Simulation summary

Within MACE-MPA-0 (machine-learned potential), cubic ReCa2LiO6 [No. 225] is found to have a longitudinal speed of sound in a polycrystal of 5.519 km/s, a transverse speed of sound in a polycrystal of 2.867 km/s and an elastic Debye temperature of 421.4 K.

Within r2SCAN+rVV10, SnS [P63mc] (remark: doubtful: it relaxed to a cell whose proportions differ from the given one's by over 8%) is found to have a volume of 27.0 Å³ per atom. Experiment gives SnS (Pnma) a volume of 24.54 Å³/atom (diffraction).

trigonal ZnCdSSe [No. 156] (under 6 GPa pressure) was studied in DFT (PBEsol) (remark: without LO-TO splitting), where its highest zone-center phonon equals 314 cm⁻¹.

Ga3Te4 [Fd-3m] was studied in r2SCAN meta-GGA, where its volume equals 28.8 Å³ per atom.

Within DFT (PBE), tetragonal ZrCo2Si2 [No. 139] is found to have a volume of 13.6 Å³ per atom.

Within r2SCAN+D3(BJ), antimonselite (Sb2Se3) (biaxially strained by -0.75% in the (100) plane) is found to have a lattice constant a of 12.10 Å, a lattice constant b of 3.955 Å, a lattice constant c of 11.45 Å, a density of 5.827 g/cm³, a mean distance to the nearest neighbour of 2.649 Å and a shortest distance from Sb to its first shell of neighbours of 2.603 Å. Measurements on Sb2Se3 (Pnma) find a = 11.788, b = 3.979, c = 11.635 Å (300 K, powder XRD, on the paper's own axes). Measurements on unstrained Sb2Se3 (orthorhombic, Pnma) find a density of 5.81 g/cm³.

delta-MoN [P63mc] (+2.25% shear strain between [0001] and [1-100]) was studied in DFT (PBEsol), where its mean distance to the nearest neighbour equals 2.122 Å, its shortest distance from Mo to its first shell of neighbours equals 2.097 Å and its longest distance from Mo to its first shell of neighbours equals 2.237 Å.

Li2NiMn3O8 [R-3m] (+1% biaxial strain in the (0001) plane, other dimensions held) was studied in r2SCAN meta-GGA (remark: not the ground state), where its magnetic moment equals 0.79 μB per atom. Experimentally, unstrained LiNi0.5Mn1.5O4 (cation-ordered cubic spinel, P4332) has a saturation moment per atom of 0.4571 μB (powder, 2 K, VSM magnetization isotherm).

Within PET-OMAD-S (machine-learned potential), tetragonal IrNa4O4 [No. 87] (under 10 GPa pressure) is found to have a volume of 11.5 Å³ per atom.

orthorhombic ZrHf2C3 [No. 63] (biaxially strained by -1.6% in the (001) plane) was studied in DFT-LDA, where its computed band gap equals 0.00 eV.

Within r2SCAN meta-GGA, cubic Al2Ir [No. 225] (remark: without LO-TO splitting) is found to have a highest zone-center phonon of 327 cm⁻¹.

tetragonal Au2AgSb2 [No. 139] was studied in DFT (PBEsol), where its volume equals 22.2 Å³ per atom.

Within revPBE, SiGe [P63/mmc] is found to have a density of states within about 0.2 eV of the Fermi level of 0.341 states/eV per atom.

Within HSE06@PBE, monoclinic Al8GaInAs10 [No. 8] is found to have a computed band gap of 1.95 eV.

trigonal HgCdSe2 [No. 156] (biaxially strained by +1% in the (0001) plane) was studied in HSE06 hybrid DFT, where its computed smallest direct gap equals 0.567 eV.

trigonal ZnCdSeTe [No. 156] (uniaxially strained by +2.4% along [11-20]) was studied in DFT (PBE), where its energy relative to the unstrained cell equals 2.223 meV/atom and its uniaxial stress, positive in tension equals 0.883 GPa.

AuGaO2 [R-3m] was studied in DFT (PBEsol), where its density equals 10.35 g/cm³, its mean distance to the nearest neighbour equals 2.018 Å, its lattice constant a equals 3.001 Å, its lattice constant c equals 18.43 Å and its mean distance from the Ga site to its 6 nearest neighbours equals 1.999 Å.

Within SevenNet-l3i5 (machine-learned potential), monoclinic NiCoPt2 [No. 10] is found to have a formation energy of -0.04 eV per atom.

Within TPSS, Sn2Ge2SSe3 [Pm] is found to have a computed band gap of 0.56 eV.

rhombohedral ZrCe [No. 166] (biaxially strained by +1% in the (0001) plane) was studied in DFT (PBEsol), where its density of states within about 0.2 eV of the Fermi level equals 2.443 states/eV per atom, its mean Fermi velocity equals 2.666 10⁵ m/s, its energy relative to the unstrained cell equals 1.481 meV/atom and its mean in-plane stress, positive in tension equals 1.170 GPa.

Within HSE06@PBE, rutile MgF2 [P42/mnm] (+3% biaxial strain in the (001) plane) is found to have a computed smallest direct gap of 8.897 eV. Experiment gives unstrained MgF2 (P42/mnm) a band gap of 12.4 eV (reflectance).

Within r2SCAN meta-GGA, rock-salt CsCl [Fm-3m] (at 6 GPa) (remark: doubtful) is found to have a computed smallest direct gap of 5.298 eV. In the lab, CsCl (Pm-3m) at ambient pressure shows a band gap of 8.3 eV.

orthorhombic Ni3PtCo2Fe2 [No. 25] was studied in EAM (force field), where its lowest optical phonon at the zone centre (negative if imaginary) equals 110.8 cm⁻¹.

tetragonal ZnCu2Ni [No. 123] (under 6 GPa pressure) was studied in DFT (PBE), where its density of states within about 0.2 eV of the Fermi level equals 0.270 states/eV per atom and its mean Fermi velocity equals 6.486 10⁵ m/s.

Within DFT (PBE), B4SbAs2P [P-42m] is found to have a transverse speed of sound in a polycrystal of 4.835 km/s and an elastic Debye temperature of 649.5 K.

trigonal Al2Co [No. 164] (under 2 GPa pressure) was studied in MACE-MPA-0 (machine-learned potential), where its volume equals 13.3 Å³ per atom.

orthorhombic ZnMgSeTe [No. 25] (biaxially strained by +1.5% in the (001) plane) was studied in DFT (PBEsol), where its lattice constant a equals 4.273 Å, its lattice constant b equals 4.340 Å, its lattice constant c equals 5.934 Å, its density equals 4.470 g/cm³, its mean distance to the nearest neighbour equals 2.556 Å and its shortest distance from Se to its first shell of neighbours equals 2.511 Å.

Within MACE-MPA-0 (machine-learned potential), orthorhombic Ti2HfBa3O9 [No. 65] (uniaxially strained by -2% along [100]) is found to have an energy relative to the unstrained cell of 4.587 meV/atom and a uniaxial stress, positive in tension of -5.435 GPa.

YPd3Ge [P4mm] (+2% biaxial strain in the (001) plane) was studied in DFT (PBEsol), where its volume equals 18.1 Å³ per atom.

Within PET-OMAD-S (machine-learned potential), Cd6Se5Te [R3] is found to have a shear modulus (Hill average) of 13.90 GPa, a Young's modulus (Hill average) of 38.07 GPa, an elastic constant C11 of 67.10 GPa, an elastic constant C12 of 41.43 GPa, an elastic constant C13 of 35.08 GPa and an elastic constant C33 of 78.79 GPa.

Within GFN1-xTB (tight binding), zincblende AgI (initialized in the I-4m2 phase) is found to have a volume of 36.0 Å³ per atom. As measured, it has a volume of 34.31 Å³/atom (diffraction).

Within rev-vdW-DF2, alpha-GeS (uniaxially strained by -1% along [001]) is found to have a lattice constant a of 10.58 Å, a lattice constant b of 3.701 Å, a lattice constant c of 4.234 Å, a density of 4.195 g/cm³, a mean distance to the nearest neighbour of 2.458 Å and a shortest distance from Ge to its first shell of neighbours of 2.458 Å. In the lab, GeS (Pnma) shows a = 10.47, b = 3.641, c = 4.297 Å (diffraction, on the paper's own axes). In the lab, unstrained GeS (orthorhombic, Pnma) shows a density of 4.24 g/cm³.